Simulation summary

Ta8N in P4_2/mnm by GGA-PBEsol → bulk modulus B0 230 GPa
AuRhGeS4 in Imma by MACE-MPA-0 (machine-learned potential) → frequency of the lowest Γ-point optical mode (negative values denote imaginary frequencies) 34.77 cm^-1
Y4CoPtPd in P2/m by r²SCAN → ΔHf -0.64 eV atom⁻¹
Ru2Ni in Cmcm by GGA-PBEsol → density ρ 11.60 g/cm³, average nearest-neighbour interatomic distance 2.570 Å, a 3.669 Å, b lattice parameter 11.13 Å, unit cell dimension c 3.656 Å, mean distance d_avg of the 12 nearest atoms from the Ru site 2.602 Å
BaSr2Cu4 in Immm by GGA-PBEsol (remark: without LO-TO splitting) → top zone-centre optical mode 163 cm^-1
V2Re7 in P-3m1 by LDA (VWN) → computed energy gap 0.00 eV
BaTiPb2O6 in F-43m by HSE06 (remark: doubtful: two programs disagree under PBEsol) → hole effective mass (harmonic mean over directions) 1.596 m₀
C14 NbCo2 in P6_3/mmc by SevenNet-l3i5 (machine-learned potential) → V/N 12.8 Å³ per atom; vs expt.: NbCo2 (Fd-3m): volume = 12.95 Å³/atom (diffraction)
Pd2CuGe in Fm-3m by BEEF-vdW → V/N 14.7 Å³ per atom
HfNbCoSi2 in I-4m2 by HSE06 → computed energy gap 0.00 eV
CsBaAs in P-62m by SevenNet-0 (machine-learned potential) (remark: without LO-TO splitting) → top zone-centre optical mode 104 cm^-1
VRuPd2 in P4/mmm by r²SCAN → bulk modulus B0 244 GPa
Ru2Co3Si10 in R-3m by PET-OMat-S (machine-learned potential) → second-order elastic constant C44 66.99 GPa, polycrystalline Poisson's ratio ν (Hill average) 0.355, polycrystalline P-wave velocity 6.472 km/s, isotropic aggregate VS 3.066 km/s, Debye characteristic temperature from elastic data 428.1 K
TiWS2Se2 in P-3m1 by OFR2 → DOS within ~0.4 eV of EF 0.255 states/eV per atom
NaScW2O8 in P-3m1, in the NaAlW2O8 lattice by HSE06 → computed minimum vertical band gap 5.863 eV, median photon energy hν for optical transitions 10.10 eV
CoFe in Pnma by GGA-PBEsol → net magnetization 2.03 μB per atom; vs expt.: CoFe (Pm-3m): saturation moment per atom = 2.5 μB (0 K)